Computed values

Calculations on Mo4AlSe8 (F-43m) with GGA-PBEsol yield a largest local spin magnetic moment μ_spin of 0.173 μ_B. With LDA (VWN), we obtain for ordered Sn0.25Ge0.75 (P3m1) a computed band gap of 0.00 eV. With rVV10, we obtain for InPbAsI2 (P-6m2) a mean atomic volume of 42.3 Å³ per atom. With LDA, we obtain for TaPtSi (F-43m) a N(E) within ~0.2 eV of EF of 1.162 states/eV per atom and an avg. Fermi velocity vF of 2.653 10⁵ m/s. Calculations on ordered ZrS1.5Te0.5 (P3m1) with PBE+D3(BJ) yield a mean atomic volume of 23.3 Å³ per atom. With PET-MAD-S 1.6 (machine-learned potential), we obtain for anti-NiAs-type NbN ((0001)-plane biaxial strain: +2.4%) a mean atomic volume of 11.2 Å³ per atom. When unstrained NbN (P63/mmc) is measured, the volume is 10.55 Å³/atom (diffraction). With r²SCAN+D3(BJ), we obtain for ordered InTe0.25Se0.25S0.5 (P3m1) a C13 of 11.95 GPa, a C33 of 30.79 GPa, a C44 of 9.71 GPa and a Poisson's ratio (Voigt–Reuss–Hill average) of 0.260. Calculations on ZrAs2 (Pnma) with GGA-PBE (remark: doubtful: it includes the strain energy of another functional's geometry) yield a formation energy per atom of -0.84 eV/atom. Calculations on ordered Rb0.5Li0.5H (P4/mmm) with GGA-PBE yield a mh* (harmonic average over directions) of 0.720 mₑ, a polycrystalline shear modulus in the Voigt-Reuss-Hill approximation of 11.94 GPa, a Hill-averaged Young's modulus of 28.84 GPa, a C11 of 30.55 GPa and a C12 of 9.30 GPa. Calculations on HfPtS4 (P2/m) with SevenNet-0+D3(BJ) (machine-learned potential) (remark: without LO-TO splitting) yield a highest phonon wavenumber at q = 0 (without LO–TO splitting) of 340 1/cm. Calculations on h-BN ((0001)-plane biaxial strain: +1.2%) with LDA yield a mean atomic volume of 8.7 Å³ per atom. As measured, unstrained BN (P63/mmc) has a volume of 9.04 Å³/atom (diffraction). With PBE+D3(BJ), we obtain for Cs2SnPbCl3Br3 (Pm) a mean atomic volume of 36.6 Å³ per atom. Calculations on Sc4YN5 (I4/mmm) (+0.5% uniaxial strain parallel to [001]) with LDA yield a N(E) within ~0.2 eV of EF of 0.030 states/eV per atom. Calculations on ZrSnSSe3 (P3m1) (+2% biaxial strain in the (0001) plane) with CHGNet 0.3.0+D3(BJ) (machine-learned potential) yield a mean atomic volume of 24.2 Å³ per atom. Calculations on Ti4CN3 (Pmmm) (pressurized to 6 GPa) with GGA-PBEsol yield a mean atomic volume of 9.2 Å³ per atom. With GGA-PBE, we obtain for SrMnO3 (P63/mmc) a mean atomic volume of 12.8 Å³ per atom.